formula & space group & case & experiment & method & cell volume per atom [Å^3/atom] \\
\hline
SrCaZrTiO6 & P4/n & - & - & DFT (PBE) & 12.8 \\
Ca2OCl2 & Cmmm & - & - & r2SCAN meta-GGA & 20.8 \\
SrSc2NbO6 & R32 & at 4.5 GPa & - & PET-OMat-S (machine-learned potential) & 12.7 \\
ordered Sn0.25Ge0.75 & P3m1 & +2.4% strain applied along the [0001] axis & - & DFT (PBEsol) & 26.1 \\
InSbSe2Te & R3m & - & - & SevenNet-l3i5+D3(BJ) (machine-learned potential) & 27.0 \\
IrCu & Pm-3m & - & - & DFT (PBEsol) & 12.7 \\
Magnéli phase V5O9 & - & biaxial ε∥ = +2.4%, (001) plane & unstrained V5O9 (P-1): volume = 10.00 Å³/atom (diffraction) & PET-OMat-S (machine-learned potential) & 11.0 \\
strontium manganite & P63/mmc & - & - & DFT (PBE) & 12.8 \\
SrIBr & P4/nmm & at 1 GPa & - & PBE+D3(BJ) & 36.1 \\
ordered Ge0.25Si0.75O2 & Pmmm & -0.5% strain applied along the [001] axis & - & rigid-ion Morse (force field) & 8.6 \\
Zn2GaAl3O8 & Cm & - & - & SevenNet-0 (machine-learned potential) & 10.3 \\
Cs2AgYF6 & Fm-3m & - & - & r2SCAN meta-GGA & 19.6 \\
ordered Ge0.5Si0.5O2 & P-421m & biaxial ε∥ = +1.2%, (001) plane & - & rigid-ion Morse (force field) & 9.0 \\
Pb3SSe2 & C2/m & - & - & r²SCAN+rVV10 & 28.0 \\
GaBPSb & P3m1 & biaxial ε∥ = +0.8%, (10-10) plane & - & PET-MAD-S 1.6 (machine-learned potential) & 19.4 \\
shandite-type Ni3Sn2S2 & R-3m & at 5 GPa & Ni3Sn2S2 (R-3m) at ambient pressure: volume = 16.19 Å³/atom (diffraction) & DFT-LDA & 14.7 \\
iridium dioxide & P42/mnm & biaxial ε∥ = +0.75%, (001) plane & unstrained IrO2 (P42/mnm): volume = 10.68 Å³/atom (diffraction) & DFT (PBEsol) & 10.7 \\
CaMn4O8 & R-3m & - & - & PET-OMat-S (machine-learned potential) & 13.4 \\
CoTi2 & Fm-3m & - & CoTi2 (Fd-3m): volume = 12.70 Å³/atom (diffraction) & DFT-LDA & 15.0 \\
wurtzite indium(III) arsenide & - & - & InAs (F-43m): volume = 27.79 Å³/atom (diffraction) & DFT-LDA & 27.5 \\
lithium cuprate & Imm2 & - & Li2CuO2 (Immm): volume = 9.62 Å³/atom (diffraction) & DFT-LDA & 9.8 \\
Cu2AgSn & Fm-3m & - & - & r2SCAN meta-GGA & 15.7 \\
WCo2Al & P4/mmm & - & - & MACE-MPA-0 (machine-learned potential) & 12.3 \\
In3Ag5O4 & C2/m & - & - & DFT (PBEsol) & 18.5 \\